How well do first-principles methods describe SrCd2 (Imma)?

Volume. Experiment gives 28.46 Å³/atom (diffraction). Calculations give 27.72 Å³/atom with WC, 29.03 Å³/atom with r2SCAN, 27.58 Å³/atom with SOGGA, 27.85 Å³/atom with PBEsol, 28.43 Å³/atom with r²SCAN+D3(BJ)-ATM, 30.05 Å³/atom with MACE-MPA-0 (machine-learned potential) and 29.88 Å³/atom with HSE06.